Calculated properties

compound	space group	case	functional	remark	maximum zone-center phonon frequency (no LO-TO splitting) [cm⁻¹]	measured
Sb2AlNAs2	I-4m2, tetragonal	-	PET-MAD-S 1.6 (machine-learned potential)	doubtful: it relaxed to a cell whose proportions differ from the given one's by over 8%; without LO-TO splitting	327	-
AlB2-type niobium diboride	P6/mmm, hexagonal	+1% [0001] uniaxial strain	r²SCAN	without LO-TO splitting	802	-
BaB2H2	P-3m1, trigonal	-	PBEsol	without LO-TO splitting	2392	-
CaPd2As2	I4/mmm, tetragonal	-	PBEsol	without LO-TO splitting	251	-
fluorite-type lutetium dihydride	-	-	PET-OMat-S (machine-learned potential)	without LO-TO splitting	1188	highest zone-centre phonon 1200 cm⁻¹ (powder, Raman spectroscopy)
rock salt lithium chloride	-	-	PBE	without LO-TO splitting	169	LiCl (Fm-3m): highest zone-centre phonon 201 cm⁻¹ (film, far-infrared transmission)
GaBP2	P3m1, trigonal	-	SCAN	without LO-TO splitting	719	-
TaNb	Pm-3m, cubic	-	r²SCAN	without LO-TO splitting	193	-
B2 PdCu	-	-	MACE-MPA-0 (machine-learned potential)	without LO-TO splitting	197	-
rutile germanium(IV) oxide	P4_2/mnm, tetragonal	-	PBEsol	without LO-TO splitting	817	highest zone-centre phonon 873 cm⁻¹ (rutile-type, 300 K, micro-Raman spectroscopy)
zvyagintsevite (Pd3Pb)	-	-	PET-OMAD-S (machine-learned potential)	without LO-TO splitting	179	-
Ga2AlP3	Imm2	-	PBEsol	without LO-TO splitting	434	-